At the rev-vdW-DF2 level, AlB5As6 (No. 6) ((100)-plane biaxial strain: +3%, cell clamped out of plane) shows a mean NN distance of 2.148 Å, a minimum distance from As to its nearest neighbors of 2.071 Å and a first-shell As bond distance (max.) of 2.437 Å.

At the PET-OMat-S (machine-learned potential) level, WRuP2Cl2 (No. 187) (remark: doubtful: it includes the strain energy of another functional's geometry) shows a heat of formation of -0.10 eV atom⁻¹.

According to DFT-LDA, Nb3V3Sn2 (No. 155) has a length of lattice vector a of 7.228 Å, a cell parameter along the c axis of 8.575 Å, a mass per unit volume of 8.591 g/cm3, a mean NN distance of 2.597 Å, a minimum distance from Nb to its nearest neighbors of 2.531 Å and a first-shell Nb bond distance (max.) of 3.165 Å.

At the DFT (PBEsol) level, K2AgInF6 (No. 225) (remark: doubtful) shows a hole effective mass (harmonic mean over directions) of 1.863 m_e.

At the PBE+D3(BJ) level, Bi3Te2O (No. 164) shows a mean atomic volume of 27.7 Å3/atom.

According to MACE-MPA-0+D3(BJ) (machine-learned potential), In3GaSe2S2 (No. 160) has a GH of 17.07 GPa, a Young's modulus (Voigt–Reuss–Hill average) of 43.13 GPa, an elastic modulus C11 of 76.42 GPa, an elastic modulus C12 of 30.88 GPa, an elastic modulus C13 of 9.09 GPa and an elastic modulus C33 of 42.28 GPa.

According to DFT (PBEsol), NaLiTaNbO6 (R3) (remark: without LO-TO splitting) has an ω_max(Γ) of 907 1/cm.

At the DFT (PBEsol) level, tetragonal PbTiO3 (P4mm) (at 2.5 GPa) (remark: without LO-TO splitting) shows an ω_max(Γ) of 612 1/cm. Experiment gives PbTiO3 (tetragonal, P4mm) at ambient pressure a highest zone-centre phonon of 794 cm⁻¹ (single crystal, A1(LO3) mode, Raman).

According to DFT-LDA, YAlO3 (R32) (remark: doubtful) has a hole effective mass (harmonic mean over directions) of 1.713 m_e.

According to DFT-LDA, HfPtS2Se2 (No. 6) (-2% [010] uniaxial strain) has a calculated minimum direct band gap of 0.453 eV.

At the DFT (PBEsol) level, Ti4AlN3 (P63/mmc) (+2% biaxial strain in the (0001) plane) shows a min. optical phonon freq. at Γ (imag. as negative) of 68.08 1/cm.

According to PBE+U, Sr4TiV2O10 (No. 139) has a mean atomic volume of 12.9 Å3/atom.

According to DFT (PBEsol), cuprous chromite (No. 12) (under biaxial strain of -0.5% in the (001) plane) has a length of lattice vector a of 4.906 Å, a unit-cell parameter b of 2.944 Å, a cell parameter along the c axis of 5.976 Å, a mass per unit volume of 5.876 g/cm3, a mean NN distance of 1.873 Å and a minimum distance from Cr to its nearest neighbors of 1.969 Å.

At the DFT (PBEsol) level, ZrTi2PtSi4 (No. 6) (under biaxial strain of -0.5% in the (001) plane) shows a first-shell Pt bond distance (max.) of 2.892 Å and an ε⊥ (normal to the (001) plane) of 1.037 %.

According to PET-MAD-S 1.6 (machine-learned potential), La3Sc3Zn2C2 (No. 115) has a mean atomic volume of 22.4 Å3/atom.

According to PET-OMAD-S (machine-learned potential), HfZrTiN3 (No. 44) (under biaxial strain of -3% in the (001) plane) has a mean atomic volume of 10.5 Å3/atom.

At the DFT-LDA level, Mo2Ni (No. 225) (at p = 3 GPa) shows a length of lattice vector a of 5.626 Å, a mass per unit volume of 9.348 g/cm3 and a mean NN distance of 2.436 Å.

According to DFT-LDA, Hf2Ru2AsP (No. 174) (under biaxial strain of +1% in the (0001) plane) has a length of lattice vector a of 6.438 Å, a cell parameter along the c axis of 7.590 Å, a mass per unit volume of 12.16 g/cm3, a mean NN distance of 2.520 Å, a minimum distance from P to its nearest neighbors of 2.415 Å and a first-shell P bond distance (max.) of 2.708 Å.

According to DFT (PBE), LiCrPBr (No. 156) has a maximum site-projected spin moment of 2.760 Bohr magnetons.

According to DFT (PBEsol), Na9Ga4 (No. 63) (under biaxial strain of +1% in the (001) plane) (remark: doubtful) has a N(E) within ~0.4 eV of EF of 0.414 states/eV per atom.

According to DFT (PBE), Ta2CN (No. 187) (+2.4% [0001] uniaxial strain) (remark: without LO-TO splitting) has an ω_max(Γ) of 625 1/cm.

According to PET-OMAD-S+D3(BJ) (machine-learned potential), silver indium tungstate (No. 3) has a bulk modulus of 138 GPa.

According to PBE0, HfSnSSe3 (No. 156) (under biaxial strain of -2% in the (0001) plane) has a calculated minimum direct band gap of 2.740 eV.

At the PET-OMat-S (machine-learned potential) level, Au5Sn (No. 155) (-1.5% [1-100] uniaxial strain) shows a mean atomic volume of 18.9 Å3/atom. In the lab, unstrained Au5Sn (R32) shows a volume of 17.88 Å³/atom (diffraction).